Simulation summary

At the MACE-MPA-0 (machine-learned potential) level, ThAu in Cmcm (+1.5% biaxial strain in the (001) plane) shows a volume per atom of 27 A^3/atom.
At the PBEsol level, lithium rhenium molybdenum nitride (Li12ReMoN8) in #115 shows a volume per atom of 10 A^3/atom.
According to r2SCAN, nickel silicide (NiSi2) in #225 (uniaxial strain ε = +1.5% along [001]) has a volume per atom of 13 A^3/atom. Measurements on unstrained NiSi2 (Fm-3m) find a volume of 13.17 Å³/atom (diffraction).
According to PET-OMAD-S (machine-learned potential), fluorite-type CoSi2 (uniaxial strain ε = -0.5% along [111]) has a volume per atom of 12 A^3/atom. Measurements on unstrained CoSi2 (Fm-3m) find a volume of 12.87 Å³/atom (diffraction).
At the PBE level, Ga7P4Sb3 in Cm shows a volume per atom of 24 A^3/atom.
At the PBE level, Ta2S5 in I4/mmm shows a volume per atom of 34 A^3/atom.
At the LDA level, yttrium indium gallium sulfide (Y2InGaS6) in #187 shows a volume per atom of 23 A^3/atom.
At the LDA level, zinc arsenide (Zn3As2) in #137 shows a volume per atom of 19 A^3/atom. When it is measured, the volume is 20.33 Å³/atom (diffraction).
According to LDA, ordered TiSi0.5Ge0.5 in #51 has a volume per atom of 16 A^3/atom.
According to MACE-MPA-0 (machine-learned potential), In6GeS in #187 has a volume per atom of 31 A^3/atom.
According to PBEsol, L12 AuAg3 in Pm-3m has a volume per atom of 17 A^3/atom.
According to r2SCAN, zinc-blende BiIn has a volume per atom of 39 A^3/atom. Experiment gives BiIn (P4/nmm) a volume of 29.88 Å³/atom (diffraction).
According to Stillinger-Weber (force field), zinc cadmium telluride (ZnCd5Te6) in #157 has a volume per atom of 33 A^3/atom.
At the rev-vdW-DF2 level, α-AuO2F6 (uniaxial strain ε = -2% along [100]) shows a volume per atom of 13 A^3/atom. Experiment gives unstrained AuO2F6 (P-1) a volume of 13.27 Å³/atom (diffraction).
According to rigid-ion Morse (force field), ZrGeO4 in #31 has a volume per atom of 11 A^3/atom. In the lab, ZrGeO4 (I41/a) shows a volume of 10.41 Å³/atom (diffraction).
At the PET-OMat-S (machine-learned potential) level, palladium nickel silicide (PdNi3Si2) in #164 shows a volume per atom of 12 A^3/atom.
At the rev-vdW-DF2 level, ordered Si1.5Ge0.5C in #156 (under an applied pressure of 6 GPa) shows a volume per atom of 13 A^3/atom.
According to MACE-MPA-0 (machine-learned potential), hafnium niobium oxide (HfNb3O8) in #65 has a volume per atom of 12 A^3/atom.
According to MACE-MPA-0 (machine-learned potential), PbZnSTe in R3m has a volume per atom of 31 A^3/atom.
At the PET-OMat-S (machine-learned potential) level, ordered Mg0.5Zn0.5Se in #156 shows a volume per atom of 25 A^3/atom.
According to r2SCAN, Ni4SnSi3 in R3 has a volume per atom of 13 A^3/atom.
According to Tersoff (force field), α-quartz SiO2 in #152 (under biaxial strain of +0.75% in the (0001) plane) has a volume per atom of 14 A^3/atom. As measured, unstrained SiO2 (P3221) has a volume of 12.55 Å³/atom (diffraction).
At the PBE level, tantalum phosphide (TaP) in #194 (under an applied pressure of 7.5 GPa) shows a volume per atom of 15 A^3/atom.
At the PBE+D3(BJ) level, NbTaO2S2 in #8 (under biaxial strain of +1.6% in the (100) plane) shows a volume per atom of 16 A^3/atom.
According to PBEsol, pyrochlore Bi2Sn2O7 in Fd-3m (+4.5% biaxial strain in the (001) plane) has a volume per atom of 14 A^3/atom.
According to PET-OMat-S+D3(BJ) (machine-learned potential), CuAu-ordered InGaSb2 in P-4m2 has a volume per atom of 32 A^3/atom.
According to PBE, ZrSi2O6 in #5 has a volume per atom of 16 A^3/atom.
According to PET-MAD-S 1.6 (machine-learned potential), lithium niobium oxide (LiNbO3) in #14 (uniaxial strain ε = +3% along [010]) has a volume per atom of 12 A^3/atom. As measured, unstrained LiNbO3 (R3c) has a volume of 10.62 Å³/atom (293 K, diffraction).
At the PBEsol level, B4 MgO (under an applied pressure of 6 GPa) shows a volume per atom of 11 A^3/atom. When MgO (Fm-3m) at ambient pressure is measured, the volume is 9.34 Å³/atom (296 K, diffraction).
According to PBE+D3(BJ), BiSbSTe2 in #8 has a volume per atom of 30 A^3/atom.
At the r2SCAN level, AuCu3-type ScIn3 in Pm-3m shows a volume per atom of 23 A^3/atom. Experimentally, ScIn3 (Pm-3m) has a volume of 22.18 Å³/atom (diffraction).
According to PBEsol, Sc12MnCoTe4 in P-62m (at 8 GPa) has a volume per atom of 19 A^3/atom.